{"formula": "trigonal Y2Pt3PdGa2", "sg": "P3m1", "xc": "r2SCAN meta-GGA", "formation energy [eV per atom]": -1.1}
{"formula": "hexagonal-diamond Ge", "sg": "P63/mmc", "case": "+4.5% shear strain between [0001] and [1-100]", "xc": "DFT-LDA", "energy relative to the unstrained cell [meV/atom]": 5.578, "shear stress [GPa]": 1.782}
{"formula": "tetragonal SrPtSn3", "sg": "I4mm", "xc": "PET-OMat-S (machine-learned potential)", "elastic constant C44 [GPa]": 13.81, "Poisson's ratio (Hill average)": 0.372, "longitudinal speed of sound in a polycrystal [km/s]": 3.285, "transverse speed of sound in a polycrystal [km/s]": 1.482, "elastic Debye temperature [K]": 165.7}
{"formula": "orthorhombic Co5Ni3Ag2", "sg": "Amm2", "xc": "DFT (PBEsol)", "density [g/cm³]": 9.711, "mean distance to the nearest neighbour [Å]": 2.459, "lattice constant a [Å]": 4.101, "lattice constant b [Å]": 2.550, "lattice constant c [Å]": 22.45, "mean distance from the Ag site to its 12 nearest neighbours [Å]": 2.592}
{"formula": "trigonal GaSF", "sg": "P3m1", "case": "at 2 GPa", "xc": "HSE06+D3", "remark": "doubtful: two programs disagree under rVV10", "shortest distance from Ga to its first shell of neighbours [Å]": 1.760, "longest distance from Ga to its first shell of neighbours [Å]": 1.760}
{"formula": "Ta8Ge", "sg": "I4/mmm", "xc": "HSE06 hybrid DFT", "volume [Å³ per atom]": 18}
{"formula": "tetragonal Ti3NbRu2", "sg": "P4/mmm", "xc": "r2SCAN meta-GGA", "lowest optical phonon at the zone centre (negative if imaginary) [cm⁻¹]": 112.4}
{"formula": "La2CdZnAs2O2", "sg": "P-4m2", "xc": "HSE06 hybrid DFT", "mean electron effective mass [electron masses]": 0.24}
{"formula": "tetragonal Hf3Fe2Cu", "sg": "P4/mmm", "xc": "MACE-MPA-0 (machine-learned potential)", "bulk modulus [GPa]": 134}
{"formula": "cubic PdCu4In", "sg": "F-43m", "xc": "r2SCAN meta-GGA", "calculated band gap [eV]": 0.0}
{"formula": "C6H6O4", "sg": "P21", "xc": "rVV10", "volume [Å³ per atom]": 9, "measured": "volume 9.73 Å³/atom (173 K, diffraction)"}
{"formula": "tetragonal Ti2Cu3", "sg": "I4/mmm", "case": "+1% biaxial strain in the (001) plane", "xc": "mBEEF", "calculated band gap [eV]": 0.0}
{"formula": "Co2NiGa", "sg": "P4/mmm", "case": "spins up-up-down-down", "xc": "TM", "net magnetic moment [μB per atom]": 0.0}
{"formula": "trigonal PdTe2", "sg": "P-3m1", "case": "-1.5% biaxial strain in the (10-10) plane", "xc": "DFT-LDA", "volume [Å³ per atom]": 23, "measured": "unstrained PdTe2 (P-3m1): volume 23.90 Å³/atom (113 K, diffraction)"}
{"formula": "La3TiAl2O9", "sg": "P-3m1", "xc": "HSE06 hybrid DFT", "net magnetic moment [μB per atom]": 0.1}
{"formula": "monoclinic Hg3STe2", "sg": "C2", "case": "C2 order with 38% unlike pairs", "xc": "HSE06 hybrid DFT", "lattice constant a [Å]": 7.818, "lattice constant b [Å]": 4.847, "lattice constant c [Å]": 10.16, "density [g/cm³]": 7.690, "mean distance to the nearest neighbour [Å]": 2.531}